Calculations on Ga2Si2O7 (C2/c) with HSE06 yield a volume of 11.1 Å³/atom. Calculations on HfTaTc2 (Fm-3m) with r2SCAN yield a volume of 16.5 Å³/atom. With HSE06, we obtain for CdTi2O5 (Cmcm) a volume of 12.3 Å³/atom. With r2SCAN, we obtain for Hf2ZrN4 (C2/m) a volume of 13.3 Å³/atom. With HSE06+D3, we obtain for Cd3BeTe4 (I-42m) a volume of 29.9 Å³/atom. Calculations on Hf15AgGe16 (Cm) with r2SCAN yield a volume of 18.2 Å³/atom. With HSE06, we obtain for Na4Sr2SiAs4 (Cmc21) a volume of 26.8 Å³/atom. Calculations on LaRh2Sn4 (Pnma) with r2SCAN yield a volume of 21.8 Å³/atom. Calculations on NdGaO3 (Pnma) with HSE06 yield a volume of 11.6 Å³/atom. In the lab, NdGaO3 (Pnma) shows a volume of 11.44 Å³/atom (diffraction). Calculations on CLYC (Cs2LiYCl6) with r2SCAN yield a volume of 28.9 Å³/atom. As measured, it has a volume of 28.82 Å³/atom (diffraction). With r2SCAN, we obtain for Mg3(PO4)2-III a volume of 10.9 Å³/atom. Measurements on Mg3(PO4)2 (P21/c) find a volume of 10.99 Å³/atom (diffraction). Calculations on Ni7VO16 (P-3m1) with r²SCAN+U+rVV10 yield a volume of 9.8 Å³/atom.